Formula & Space group & lab value & Theory & Volume [Å³/atom] \\
\hline
triclinic C11H20N2O3 & P1 & volume = 8.64 Å³/atom (298 K, diffraction) & r2SCAN+rVV10 & 8.1 \\
orthorhombic Nb2FeB2 & Immm & - & r2SCAN & 11.3 \\
Ag2Au & C2/m & - & r2SCAN & 17.4 \\
L12 Pt3Cu & Pm-3m & - & r2SCAN & 14.4 \\